DFT results

compound, symmetry, case, method, remark, result, observed
LiAlSe2 (lithium aluminum selenide), #33, "(010) surface, 4.1 Å thick layer", HSEsol, -, theoretical direct band gap 4.178 eV, "bulk LiAlSe2 (Pna21): band gap 3.6 eV (powder, optical band gap)"
VPtSe4, -, "P_{Se} defect (site 3 of 4) in a sheet, 12.5% P doping", DFT-r2SCAN, -, thickness between the outermost atoms 3.399 angstrom; mean dopant-site bond length (CN = 3) 2.385 angstrom; relative change in area per atom -1.724 %, -
CoPt2Ni, I4/mmm, "(100) surface, 3.8 Å film", DFT-r2SCAN, -, theoretical bandgap energy 0.00 eV, -
Na (sodium), #229, "V_{Na}^0 defect, 32-atom cell, μ_i = μ_i(pure element)", r2SCAN+rVV10, -, defect formation enthalpy ΔH_f 0.41 eV, "Na (bcc, Im-3m): vacancy formation energy 0.4 eV"
In2Al4PSb5, #1, -, DFT-HSE06, -, theoretical largest energy gap near the Fermi level 1.083 eV; theoretical energy of the lowest unoccupied state relative to the highest occupied state 1.083 eV, -
V2In(100), #139, 4.7 Å thick layer, DFT-HSE06, doubtful: it includes the strain energy of another functional's geometry, surface energy per unit area 1.96 J/m2, -
MgAg2SiTe4, I-42m, -, PET-MAD-S 1.6+D3(BJ) (machine-learned potential), -, bulk modulus B 46 GPa, -
Ir3RhSi4, Pm, "neutral Si vacancy (site 3 of 4), 32-atom cell, from the pure elements", DFT-r2SCAN, -, defect formation enthalpy ΔH_f 3.40 eV, -